| crystal | space group | method | remark | V/N [Å³ per atom] | experimental value |
|---|---|---|---|---|---|
| TbVO4 | I41/amd | vdW-DF2 | - | 14.3 | volume = 13.44 Å³/atom (diffraction) |
| K2Mg(CO3)2 | R-3m | revPBE+D3 | - | 12.3 | - |
| C15 Co₂Nb | - | rev-vdW-DF2 | - | 12.5 | volume = 12.95 Å³/atom (diffraction) |
| YCsTe₃O₈ | R3̄ | HSE06 hybrid DFT | - | 17.5 | volume = 17.48 Å³/atom (298 K, diffraction) |
| yttrium chloride | C2/m | revPBE | it relaxed far from the starting structure | 43.5 | volume = 31.05 Å³/atom (diffraction) |
| cubic ruthenium diselenide | - | vdW-DF3-opt2 | - | 17.7 | volume = 17.42 Å³/atom (diffraction) |
| D88 Zr₅Si₃ | - | r²SCAN+rVV10 | - | 19.2 | volume = 18.71 Å³/atom (diffraction) |
| bismuth tellurochloride | P6₃mc | revPBE | it relaxed far from the starting structure | 45.6 | - |
| KTP-type thallium titanyl phosphate | - | PBE0 | - | 13.9 | volume = 13.72 Å³/atom (293 K, diffraction) |
| Th3P4-type Nd₃Te₄ | - | r²SCAN+D3 | - | 30.6 | volume = 29.95 Å³/atom (diffraction) |
| NaCl-type silver fluoride | - | MS2 | - | 14.9 | volume = 14.89 Å³/atom (diffraction) |
| L12 Pd₃La | Pm3̄m | HSE06 hybrid DFT | - | 18.5 | volume = 18.85 Å³/atom (diffraction) |
| holmium orthovanadate | I4₁/amd | vdW-DF3-opt2 | - | 13.2 | volume = 12.98 Å³/atom (diffraction) |
| Th3P4-type La₃Te₄ | - | r²SCAN+rVV10 | - | 32.2 | volume = 31.79 Å³/atom (diffraction) |
| cesium nitrate | P3₁ | r²SCANh | - | 17.5 | volume = 17.70 Å³/atom (diffraction) |
| tantalum pentachloride | C2/m | HSE06 hybrid DFT | - | 35.4 | volume = 26.38 Å³/atom (193 K, diffraction) |